compound	symmetry	theory	volume [A^3/atom]	experiment
NiPd	C2/m	r2SCAN	12.9	-
YNi4Al	F-43m	r2SCAN	13.5	-
Tl2NpTa3O12	R-3m	r2SCAN	16.4	-
KMgZnCl5	C2/c	r2SCAN+rVV10	24.9	-
Ti$_{8}$Al$_{4}$CO$_{3}$	P$\bar{3}$m1	r2SCAN	13.1	-
BaPt$_{2}$Si$_{2}$	Fddd	r2SCAN	21.9	-
Sr$_{3}$Cu$_{2}$As$_{4}$	C2/m	r2SCAN	23.9	-
Li$_{6}$PuO$_{6}$	R$\bar{3}$m	r2SCAN+U	11.3	-
FeCuSb	C2/m	r2SCAN	16.5	-
C$_{9}$H$_{10}$N$_{4}$O$_{2}$S	P$\bar{1}$	r2SCAN+rVV10	9.4	-
RbRu$_{2}$O$_{8}$	R$\bar{3}$m	r2SCAN	17.4	-
W$_{2}$Co$_{3}$Pt$_{4}$	C2/m	r2SCAN	13.9	-
RbCrGeSe$_{3}$	P2$_{1}$/m	r2SCAN+rVV10	26.1	-
Ag$_{3}$Zn$_{3}$Al$_{2}$	C2/m	r2SCAN	15.9	-
Na$_{2}$Sm$_{2}$Ti$_{3}$O$_{10}$	I4/mmm	r2SCAN	12.1	-
Tl$_{2}$SnAs$_{2}$O$_{6}$	P$\bar{3}$m1	r2SCAN+rVV10	16.6	-
Sr$_{2}$ZnBr$_{6}$	P2$_{1}$/c	r2SCAN+rVV10	28.9	-
KBeTiTe$_{3}$	P2$_{1}$/m	r2SCAN+rVV10	28.8	-
Ti$_{6}$AlGe	P$\bar{6}$m2	r2SCAN	16.2	-
Ca2Ir2ZnSn3	Cm	r2SCAN	21.6	-
KFe$_{3}$Cl$_{8}$	C2/m	r2SCAN+U+rVV10	25.7	-
Ba$_{4}$CaZr$_{5}$O$_{15}$	P4/mmm	r2SCAN	14.7	-
Mn5Si3-type Y$_{5}$Si$_{3}$	-	r2SCAN	24.8	-
CeP5O14	Pmna	r2SCAN+U	13.3	volume 13.10 Å³/atom (293 K, diffraction)